First-principles data

With revTPSS, we obtain for orthorhombic BGaO4Sn (space group Pnma, no. 62) (remark: doubtful: it includes the strain energy of another functional's geometry) an E_form of -1.94 eV atom⁻¹.
With r²SCAN, we obtain for In2Al3P2Sb3 (space group R3m) an E_form of -0.29 eV atom⁻¹.
With HSE, we obtain for monoclinic Bi2La4Sb2YZr3 (space group C2, no. 5) (remark: doubtful: it includes the strain energy of another functional's geometry) an E_form of -0.84 eV atom⁻¹.
Calculations on CoFe2Zn (space group P4mm) with HSE (remark: doubtful) yield an E_form of -0.07 eV atom⁻¹.
With GGA-PBEsol, we obtain for Ba4SbTe2Cl (space group I4/mmm) an E_form of -1.69 eV atom⁻¹.
Calculations on Lu3AlTe6 (space group R-3) with SG4 yield an E_form of -1.00 eV atom⁻¹.
Calculations on trigonal Ca2IP (space group P3m1, no. 156) with AM05 yield an E_form of -1.37 eV atom⁻¹.
With r²SCAN, we obtain for triclinic AsCdGe2MgP3 (space group P1, no. 1) an E_form of -0.27 eV atom⁻¹.
With HSE, we obtain for orthorhombic AgGaNi4 (space group Cmmm, no. 65) an E_form of 0.10 eV atom⁻¹.
With WC, we obtain for tetragonal InNi3 (space group I4/mmm, no. 139) (remark: doubtful: it includes the strain energy of another functional's geometry) an E_form of -0.08 eV atom⁻¹. Experiment gives InNi3 (P63/mmc) a formation enthalpy of -47.1 kJ/mol, or -0.122 eV per atom (at 298 K).
With HSE, we obtain for monoclinic NiSc5 (space group C2/m, no. 12) (remark: doubtful: it includes the strain energy of another functional's geometry) an E_form of -0.14 eV atom⁻¹.
Calculations on hexagonal BrHSeSr (space group P6_3mc, no. 186) with N12 yield an E_form of -1.15 eV atom⁻¹.